When neutral La_Pd (site 3 of 3) in Pd5PtLa2 (Pbam) (32-atom supercell) is calculated with r²SCAN+SOC, the near-Fermi-level density of states (DOS, window half-width ≈ 0.4 eV) is 0.237 states/eV per atom. We ran mBEEF on neutral V_Cl in Y3O4Cl (Cmcm) (32-atom supercell) and found that its total spin magnetic moment of the cell is 1.002 μ_B and its maximum local spin moment is 0.043 μ_B. We ran PET-OMat-S (machine-learned potential) on Ag4Au3Mg2 (C2/m) and found that its bulk elastic modulus is 90 GPa. We ran r²SCAN+D3(BJ) on an isolated sheet of GaTe (gallium monotelluride) (R-3m) (3-layer stack) and found that its cleavage energy is 0.26 J m⁻². We ran HSE06 on Co substituting for Fe in Zr5FeSb3 (P63/mcm) (1 in 4) (remark: doubtful) and found that its substitution energy E_sub is -0.68 eV. We ran TM on Se_Br in H4CoO2Br2 (C2/m) (on 1 of 6 sublattice sites) and found that its total spin magnetic moment of the cell is 8.001 μ_B and its maximum local spin moment is 2.558 μ_B. We ran HSE06 on Ag_Zn (site 3 of 4) in Zn4BeS3Te2 (R3m) (6.25% Ag-doped) (remark: doubtful) and found that its calculated largest energy gap near the Fermi level is 1.079 eV. We ran r²SCAN on Au substituting for Pd in Fe2RhPd (P4/mmm) (1 in 8) (remark: doubtful: it includes the strain energy of another functional's geometry) and found that its substitution energy E_sub is 0.41 eV. When the AgPd3Te (010) surface (P2_1/m) (9.4 Å thick) is calculated with r²SCAN, the near-Fermi-level density of states (DOS, window half-width ≈ 0.2 eV) is 0.421 states/eV per atom. When ZnPd14As (Amm2) is calculated with r²SCAN, the near-Fermi-level density of states (DOS, window half-width ≈ 0.4 eV) is 1.043 states/eV per atom. When the CsC2N5 (001) surface (C2/c) (6.0 Å thick) is calculated with LDA, the ionization potential (IP) is 6.58 eV. When RbO4Br (Pnma) is calculated with PBEsol, the effective mass of electrons is 0.80 m₀. When As_Si in Co2CaSiGe (I4mm) (on 1 of 5 sublattice sites) is calculated with r²SCAN, the near-Fermi-level density of states (DOS, window half-width ≈ 0.4 eV) is 0.465 states/eV per atom. We ran SevenNet-l3i5 (machine-learned potential) on P substituting for C (site 3 of 3) in Ge3SiC4 (Cm) (1 in 16) (remark: doubtful: it relaxed to a cell whose proportions differ from the given one's by over 8%) and found that its substitution energy E_sub is -0.89 eV. When IrBa3O6 (C2/m) is calculated with PBEsol, the maximum local spin moment is 1.489 μ_B. We ran PBEsol on the Al2CuRu (110) surface (Fm-3m) (10.5 Å thick) and found that its surface formation energy is 1.61 J m⁻². We ran HSE06 on the ordered CdS0.4Se0.2Te0.4 (010) surface (Cm) (8.7 Å thick) and found that its calculated VBM–CBM gap is 2.27 eV. When NbP4 (C2/c) is calculated with PBEsol, the mean atomic volume is 17.0 Å³/atom. We ran PBEsol on the GaCsH4 (100) surface (Pnma) (4.9 Å thick) (remark: doubtful: the cells may differ in a second way, such as a distortion that only some of them made, so their differences needn't come from the stated change) and found that its calculated minimum direct band gap is 4.822 eV. When bulk IrSb2 (P21/c) is measured, the band gap is 0.98 eV (polycrystal, from high-temperature transport measurements). We ran HSE12 on the IrSb2 (010) surface (P2_1/c) (13.1 Å thick) and found that its calculated VBM–CBM gap is 0.40 eV. When In_Mg in AlRh2Mg (P4/mmm) (on 1 of 8 sublattice sites) is calculated with HSE06, the substitution energy E_sub is -0.24 eV. We ran PBEsol+DMFT on Rh3MnMg2 (P4/mmm) and found that its largest lasting magnetic moment of any d shell in the paramagnetic regime is 3.749 μ_B and its highest instantaneous on-site magnetic moment of the d electrons is 3.887 μ_B. When ordered Cd0.8Zn0.2Se0.4S0.4Te0.2 (C2) is calculated with r²SCAN, the mean S–neighbor distance (4 nearest neighbors) is 2.523 Å and the mean Se–neighbor distance (4 nearest neighbors) is 2.612 Å. We ran optPBE-vdW on neutral V_Hf in NiMoTiHf (P4mm) (pure-element reservoirs, 32-atom supercell) (remark: doubtful: it includes the strain energy of another functional's geometry) and found that its formation energy E_f is 3.27 eV. We ran HISS on Ga_In in InAu6 (P4/mmm) (on 1 of 4 sublattice sites) (remark: doubtful) and found that its near-Fermi-level density of states (DOS, window half-width ≈ 0.4 eV) is 0.257 states/eV per atom. When neutral V_Ru in Al3RhRu2 (P4/mmm) (24-atom supercell) is calculated with HSE06, the near-Fermi-level density of states (DOS, window half-width ≈ 0.4 eV) is 0.317 states/eV per atom. We ran r²SCAN on Hf2Rh6C (Fm-3m) and found that its mean atomic volume is 14.1 Å³/atom. When Cl_Se in Ag3RbSe2 (P-3m1) (on 1 of 12 sublattice sites) is calculated with PBEsol, the substitution energy E_sub is 0.73 eV. When a thin film exposing the (11-20) face of Cu2RhBa (ca. 8 Å thick, in the ordered crystal's own setting) is calculated with HSE06, the near-Fermi-level density of states (DOS, window half-width ≈ 0.2 eV) is 0.372 states/eV per atom. We ran OFR2 on InCaAs (P4/nmm) and found that its near-Fermi-level density of states (DOS, window half-width ≈ 0.2 eV) is 0.298 states/eV per atom. When a neutral Se vacancy (site 3 of 3) in a sheet of In2Ga2Se3Te (32-atom cell, from the pure elements) is calculated with PET-MAD-S 1.6 (machine-learned potential), the formation energy E_f is 2.32 eV. As measured, LiCl (Fm-3m) has a formation enthalpy of -408.6 kJ/mol (298 K). We ran SCAN+rVV10 on LiCl (lithium chloride) (F-43m) and found that its E_f is -2.13 eV per atom.